Computed values

formula; symmetry; case; method; remark; result; lab value
Au8Ag3Al2 (010); Cmmm, #65; 14.9-Å-thick slab; HSE; doubtful; electronic DOS in a window of about ±0.2 eV centered on the Fermi energy 0.197 states/eV per atom; -
Ta10W8CoRu; I4/mmm, #139; -; HSE; doubtful: it includes the strain energy of another functional's geometry; heat of formation -0.1 eV atom⁻¹; -
In2Ga2PAs3; Pm, #6; neutral v_In center (site 3 of 4), 32-atom supercell; r²SCAN; -; "average nearest-neighbor outward relaxation at the defect site -0.194 angstrom; maximum atomic displacement in the host lattice 0.245 angstrom"; -
Au (110); C2/m, #12; 9.9-Å-thick slab; PET-OMat-S (machine-learned potential); -; γ_surf 0.6 J m⁻²; Au (Fm-3m): mean surface energy 1.35 J/m² (solid-vapor interface)
Sr4ZnIn; -; (110) film, about 8 Å thick, with Ga for the outermost In; GGA-PBEsol; -; "average distance from each atom to its closest neighbor 3.294 angstrom; thickness between the outermost atoms 5.680 angstrom; substituent–host NN distance in the slab 3.251 angstrom"; -
Bi2Sb4SeTe8; C2/m, #12; two-dimensional (2D) nanosheet, 1-layer; PBEsol+D3(BJ); doubtful: it includes the strain energy of another functional's geometry; heat of formation 0.0 eV atom⁻¹; -
PdCo3SiGe3; Cm, #8; In_Pd center, 1 out of 4; r2SCAN+SOC; -; electronic DOS in a window of about ±0.4 eV centered on the Fermi energy 0.518 states/eV per atom; -
CdZnSi2As4; I-4, #82; -; r²SCAN; -; "elastic stiffness constant C44 54.61 GPa; Poisson's ratio (Hill) 0.262; polycrystalline longitudinal sound velocity 5.112 km/s; speed of sound (shear waves, polycrystal) 2.902 km/s; θD^el 339.3 K"; -
Ag13Al2Ga11O26; P-1, #2; small pair separation; r2SCAN+SOC; doubtful: it includes the strain energy of another functional's geometry; pairwise interaction energy ΔE_int (positive = repulsive) -0.014 eV; -
BaPd2Sb2; -; (100) film, about 7 Å thick, with Ni for the outermost Pd; r²SCAN; -; WF 3.6 eV; -
BiVO4; C2, #5; -; GGA-PBEsol; -; heat of formation -2.0 eV atom⁻¹; -
CoSn2; I4/mcm, #140; Pt_Co center, 1 out of 8; TM; doubtful: it includes the strain energy of another functional's geometry; substitution energy E_sub -0.6 eV; -
Sc6Sn2O (0001); P-3m1, #164; 15.3-Å-thick slab; HSE; -; WF 3.9 eV; -
KCaAs; P4/nmm, #129; neutral v_K center, 24-atom cell, μi = μi(pure element); r²SCAN; -; E_f 2.3 eV; -
CuAsTe3; Cmc21; -; MACE-MPA-0 (machine-learned potential); -; volume 29 Å³/atom; -
Mn2Fe3Pd; C2/m, #12; -; HSE; -; total magnetic moment per atom 2.7 μ_B/atom; -
Ag6Cu (11-20); R-3m, #166; 5.7-Å-thick slab; HISS; -; electronic DOS in a window of about ±0.2 eV centered on the Fermi energy 0.264 states/eV per atom; -
Sn3Ge5; Cm; Al substituting for Sn (site 3 of 3), 1 in 12; LDA; -; substitution energy E_sub 0.0 eV; -
Hg2Zn3Se4Te; R3m; (010) surface, 6.3 Å film; r2SCAN+D4; -; CBM depth below vacuum 4.2 eV; -
YbAl3; Pm-3m; (311) surface, 7.6 Å film; HSE; -; calculated energy band gap 0.0 eV; bulk YbAl3 (Pm-3m): band gap 0 eV (a metal, no gap)
In3AlSb4; Amm2; -; r²SCAN; -; volume 34 Å³/atom; -
Mg10Zn2Sc; P1, #1; small pair separation; HSE; doubtful: it includes the strain energy of another functional's geometry; pairwise interaction energy ΔE_int (positive = repulsive) 0.123 eV; -
Ba2LaTaO6; R-3, #148; Sr_La center, 1 out of 4; r2SCAN+rVV10; -; "calculated largest energy gap near the Fermi level 4.192 eV; calculated energy gap between occupied and unoccupied states 0.000 eV"; -
Y5Ir2; C2/c; (001) surface, 3.5 Å film; v2-sregTM; -; calculated energy band gap 0.0 eV; -
Ti2PtAl3 (10-10); P6_3/mmc, #194; 4.5-Å-thick slab; GGA-PBEsol; -; γ_surf 1.8 J m⁻²; -
MnTeMoO6; -; neutral v_O center (site 3 of 3) in a sheet, 36-atom supercell; GGA-PBEsol; doubtful; CBM depth below vacuum 4.9 eV; -
Ba7Al4Ge9; Fmm2, #42; -; vdW-DF-cx; -; electronic DOS in a window of about ±0.4 eV centered on the Fermi energy 0.334 states/eV per atom; -
Y4Zn3Ga; R-3m; Er substituting for Y (next to 1 Ga and 7 Zn), 25% Er; PBEsol+SOC; -; "electronic DOS in a window of about ±0.4 eV centered on the Fermi energy 1.359 states/eV per atom; net spin magnetic moment per cell 2.542 μ_B; maximum spin magnetic moment on a single atom 2.336 μ_B; magnitude of the largest atomic orbital magnetic moment 3.300 μ_B"; -
Ti4CuGa5 (110); P4/m, #83; 13.1-Å-thick slab; HSE; -; calculated energy band gap 0.0 eV; -
Ru5Pt4; I4/mmm; (100) surface, 8.1 Å film; optB88-vdW; -; electronic DOS in a window of about ±0.2 eV centered on the Fermi energy 1.221 states/eV per atom; -
AuAl2; -; (311) film, about 13 Å thick, with Sn for the outermost Al; HSE; -; WF 4.7 eV; -
Mo4CoNi3Ge4; Pm, #6; -; PET-OMat-S (machine-learned potential); -; heat of formation -0.2 eV atom⁻¹; -